DFT results

crystal & space group & system & functional & remark & computed band gap E$_g$ [eV] & lab value \\
\hline
ordered Zr$_{0.5}$Ti$_{0.5}$Mn$_2$ & P-3m1 & (10-10) face, t$_{film}$ = 4.1 Å & PBEsol & doubtful & 0.00 & - \\
LaAg$_2$Sn & P6$_3$/mmc & - & HSE06 & - & 0.00 & - \\
Rh$_4$Ni$_3$Ge & I4/mmm & (100) face, t$_{film}$ = 3.8 Å & PBEsol+SOC & - & 0.00 & - \\
BSb & P4$_2$/mnm & - & HSE06 & - & 1.15 & - \\
W$_4$Ni$_9$ & R-3m & (10-11) face, t$_{film}$ = 3.9 Å & r2SCAN & - & 0.00 & - \\
HfSe3 & P21/m & - & HSE06+D3 & - & 1.09 & band gap = 1.02 eV \\
SrAu$_2$AgAl$_2$ & P-3m1 & (10-10) face, t$_{film}$ = 11.5 Å & r2SCAN & - & 0.00 & - \\
IrCo$_4$Pt & P-3m1 & - & HSE06 & - & 0.00 & - \\
ZnGaAsS & R3m & (11-20) face, t$_{film}$ = 13.7 Å & r2SCAN & - & 1.88 & - \\
VPt$_4$Pd$_2$ & C2/m & - & r2SCAN & - & 0.00 & - \\
Ga$_3$N$_2$P & P3m1 & (11-20) face, t$_{film}$ = 6.8 Å & HSE06 & - & 1.78 & - \\
YAl & - & (001) film, ca. 11 Å thick, outermost aluminum exchanged for gallium & HISS & - & 0.00 & - \\
Se & Pm-3m & (111) surface, 9.7 Å film & LDA & - & 0.00 & bulk Se (P3121): band gap = 1.8 eV (0 K) \\
Pd$_3$Ni$_4$ & R3m & (11-20) face, t$_{film}$ = 6.6 Å & PBEsol & - & 0.00 & - \\
Pt$_2$SnBi & P-6m2 & (11-20) face, t$_{film}$ = 10.6 Å & HSE06 & - & 0.00 & - \\
RhTeCl & C2/m & sheet, 3-layer slab & HSEsol & - & 1.75 & bulk RhTeCl (C2/m): band gap = 0.7 eV (295 K, transmission EELS excitation onset) \\
IrPTe & P2$_1$3 & (001) face, t$_{film}$ = 12.0 Å & HSE06 & - & 0.86 & - \\
Nb5Te4 & I4/m & (110) surface, 21.8 Å film & r²SCAN+SOC & - & 0.00 & - \\
Pb$_4$SnTe$_5$ & Immm & (100) face, t$_{film}$ = 4.5 Å & HSE03 & - & 1.34 & Pb0.8Sn0.2Te (alloy, Fm-3m): band gap = 0.21 eV (300 K, p-type, electrolyte contact, near-surface region, capacitance-voltage extrapolation) \\
LaAuGa$_2$ & Cmcm & - & r2SCAN & - & 0.00 & - \\
Cu$_2$Zn$_3$ & Fdd2 & (100) face, t$_{film}$ = 4.3 Å & HSE06 & - & 0.00 & - \\
NiAg$_2$Cu$_2$Al$_5$ & Cm & - & r2SCAN & - & 0.00 & - \\
SnHfSe$_3$ & P2$_1$/m & sheet, 2-layer slab & r2SCAN & - & 0.27 & - \\
Ta3TiCu6Ga2 & Cm & - & HSE06 & - & 0.00 & - \\
Cs$_2$AuCdO & P2$_1$/m & (010) face, t$_{film}$ = 7.3 Å & HSE06 & - & 0.00 & - \\
NaAlSe$_2$ & C2/c & (010) face, t$_{film}$ = 4.4 Å & HSEsol & - & 3.93 & - \\
V$_2$Se$_3$ & P2$_1$/m & (010) face, t$_{film}$ = 9.8 Å & PBEsol+DMFT & - & 0.00 & - \\
Ag$_3$ZnIn$_3$ & P6$_3$/mmc & (0001) face, t$_{film}$ = 8.9 Å & HSE06 & - & 0.00 & - \\
MgGa$_2$GeN$_4$ & I-42m & (100) face, t$_{film}$ = 9.2 Å & r²SCAN+SOC & - & 0.32 & - \\
LaIrAuAl$_5$ & Imm2 & - & r2SCAN & - & 0.00 & - \\
Zr$_2$NiCu & P2$_1$/m & (001) face, t$_{film}$ = 11.9 Å & vdW-DF-C09 & - & 0.00 & - \\
Zr$_6$MnSn$_2$ & P-62m & - & r²SCAN+rVV10 & - & 0.00 & - \\